Task: estimate the HSE06 result for In12Ga3SiN14 (I-4).
Answer: calculated largest gap near EF 0.253 eV, calculated energy separation between the highest filled and lowest empty states 0.253 eV and largest single-site spin moment (m_max) 0.174 Bohr magnetons

Q: What does LC-ωPBE give for Ga substituting for B (Ga_B) in SrB2PtO6 (#148) (1 of 8 replaced)?
A: The calculated largest gap near EF is 9.544 eV and the calculated energy separation between the highest filled and lowest empty states is 9.544 eV.

Q: What does PBEsol give for Cd2HgS3 (P1)?
A: The calculated largest gap near EF is 0.453 eV and the calculated energy separation between the highest filled and lowest empty states is 0.453 eV.

Q: What does HSE06+D3(BJ) give for Te substituting for I (5-fold site) in KSnFI2 (P21/m) (1 in 12)?
A: The calculated largest gap near EF is 2.259 eV, the calculated energy separation between the highest filled and lowest empty states is 0.658 eV, the total spin magnetic moment of the cell is 1 Bohr magnetons and the largest single-site spin moment (m_max) is 0.285 Bohr magnetons.

Q: What does r²SCAN give for Ag substituting for Hg (Ag_Hg) in ordered Hg0.25Zn0.75Se (#31) (1 of 4 replaced)?
A: The calculated largest gap near EF is 1.135 eV and the calculated energy separation between the highest filled and lowest empty states is 0.000 eV.

Q: What does DD-RSH-CAM give for a neutral Sc vacancy (site 3 of 3) in Y2Sc5InN8 (C2/m) (32-atom cell) (remark: doubtful: the moment doesn't fit the electron count, so bands are partly filled on this k-mesh)?
A: The calculated largest gap near EF is 0.260 eV, the calculated energy separation between the highest filled and lowest empty states is 0.000 eV, the total spin magnetic moment of the cell is 2.5 Bohr magnetons and the largest single-site spin moment (m_max) is 0.665 Bohr magnetons.

Task: estimate the mBEEF result for a free-standing 2D crystal of InSbSe3.
Answer: calculated largest gap near EF 0.554 eV and calculated energy separation between the highest filled and lowest empty states 0.554 eV

Task: estimate the HSE06 result for a neutral K vacancy defect (Vac_K) (site 2 of 2) in K2S2O5 (#11) (36-atom simulation cell).
Answer: calculated largest gap near EF 4.171 eV, calculated energy separation between the highest filled and lowest empty states 0.000 eV, total spin magnetic moment of the cell 1 Bohr magnetons and largest single-site spin moment (m_max) 0.075 Bohr magnetons

Q: What does r²SCAN give for Hg substituting for Cd (Hg_Cd) (site 1 of 3) in Cd6S5Se (#115) (1 of 12 replaced)?
A: The calculated largest gap near EF is 1.212 eV and the calculated energy separation between the highest filled and lowest empty states is 1.212 eV.

Task: estimate the PBEsol result for Na4FeO3 (Cc).
Answer: calculated largest gap near EF 0.484 eV and calculated energy separation between the highest filled and lowest empty states 0.484 eV

Task: estimate the HSE06 result for As substituting for Se (As_Se) in a sheet of GeSSe (doped with 12.5% arsenic).
Answer: calculated largest gap near EF 0.935 eV and calculated energy separation between the highest filled and lowest empty states 0.000 eV

Task: estimate the HSE06 result for a neutral K vacancy in K4AuCuAs2 (C2/m) (32-atom cell).
Answer: calculated largest gap near EF 1.634 eV and calculated energy separation between the highest filled and lowest empty states 0.000 eV

Q: What does HSE06 give for Bi substituting for Te in SrAgTeF (P4/nmm) (1 in 8)?
A: The calculated largest gap near EF is 1.260 eV, the calculated energy separation between the highest filled and lowest empty states is 0.000 eV and the largest single-site spin moment (m_max) is 0.285 Bohr magnetons.

Q: What does HSE06 give for LiAg2BiCl6 (#146)?
A: The calculated largest gap near EF is 4.192 eV and the calculated energy separation between the highest filled and lowest empty states is 4.192 eV.

Task: estimate the HSE06 result for Ga2GeO5 (#58).
Answer: calculated largest gap near EF 4.477 eV and calculated energy separation between the highest filled and lowest empty states 4.477 eV

Q: What does HLE16 give for Si substituting for Al (Si_Al) (site 1 of 3) in ordered Ga0.25Al0.75P0.25Sb0.75 (#6) (1 of 12 replaced)?
A: The calculated largest gap near EF is 0.685 eV and the calculated energy separation between the highest filled and lowest empty states is 0.000 eV.

Task: estimate the LDA result for Si substituting for In (Si_In) (site 3 of 3) in In6GaP7 (#44) (1 of 12 replaced).
Answer: calculated largest gap near EF 0.590 eV and calculated energy separation between the highest filled and lowest empty states 0.000 eV

Q: What does HSE06 give for Br substituting for Se (Br_Se) in Cs4KCuO2Se (#123) (1 of 4 replaced)?
A: The calculated largest gap near EF is 1.508 eV and the largest single-site spin moment (m_max) is 0.041 Bohr magnetons.

Q: What does HSE06 give for Cd6ZnSTe6 (#1)?
A: The calculated largest gap near EF is 1.473 eV and the calculated energy separation between the highest filled and lowest empty states is 1.473 eV.

Task: estimate the LDA result for lithium niobite (LiNbO2) (#194).
Answer: calculated largest gap near EF 1.619 eV and calculated energy separation between the highest filled and lowest empty states 1.619 eV

Q: What does HSE06 give for a neutral O vacancy (site 5 of 10) in hilgardite-1A (Ca2H2B5O10Cl) (P1) (40-atom cell)?
A: The calculated largest gap near EF is 5.692 eV and the calculated energy separation between the highest filled and lowest empty states is 5.692 eV.

Task: estimate the PBEsol result for Al substituting for Sn (site 5 of 5) in SiSn (Cm) (1 in 15).
Answer: calculated largest gap near EF 0.313 eV and calculated energy separation between the highest filled and lowest empty states 0.000 eV

Task: estimate the DD-RSH-CAM result for Bi substituting for Sn in Sn2ZrF8 (C2/m) (1 in 6) (remark: doubtful).
Answer: calculated largest gap near EF 4.035 eV

Task: estimate the LMBJ result for ordered Mg0.5Zn0.5S0.75Se0.25 (#6).
Answer: calculated largest gap near EF 3.714 eV and calculated energy separation between the highest filled and lowest empty states 3.714 eV

Q: What does HSE06 give for a neutral Te vacancy defect (Vac_Te) in ordered Hg0.5Cd0.5Se0.5Te0.5 (#160) (28-atom simulation cell)?
A: The calculated largest gap near EF is 1.261 eV and the calculated energy separation between the highest filled and lowest empty states is 1.261 eV.

Task: estimate the TPSSh result for Mg2GaSbN4 (#31).
Answer: calculated largest gap near EF 2.181 eV and calculated energy separation between the highest filled and lowest empty states 2.181 eV

Task: estimate the DD-r2SCANH result for Ga3NAs2 (C2221).
Answer: calculated largest gap near EF 1.090 eV and calculated energy separation between the highest filled and lowest empty states 1.090 eV

Q: What does r²SCAN give for Pb substituting for Al in Ca4Al6O13 (I-43m) (1 in 12) (remark: doubtful)?
A: The calculated largest gap near EF is 2.048 eV.

Task: estimate the HSE06 result for Br substituting for Cl (Br_Cl) (2-fold site) in H8CdCuO4Cl4 (#2) (1 of 12 replaced) (remark: doubtful).
Answer: calculated largest gap near EF 3.136 eV

Q: What does HSE06 give for silver aluminum selenide (AgAlSe2) (#84)?
A: The calculated largest gap near EF is 3.406 eV and the calculated energy separation between the highest filled and lowest empty states is 3.406 eV.
Measurements on AgAlSe2 (I-42d) find a band gap of 2.55 eV.

Task: estimate the HSE06 result for Ir substituting for Ni in ilmenite NiTiO3 (R-3) (1 in 8).
Answer: calculated largest gap near EF 2.319 eV, calculated energy separation between the highest filled and lowest empty states 0.000 eV, total spin magnetic moment of the cell 13 Bohr magnetons and largest single-site spin moment (m_max) 1.715 Bohr magnetons

Task: estimate the HISS result for Se substituting for S (Se_S) in ordered Cd0.8Hg0.2S0.2Te0.8 (#160) (1 of 4 replaced).
Answer: calculated largest gap near EF 1.075 eV and calculated energy separation between the highest filled and lowest empty states 1.075 eV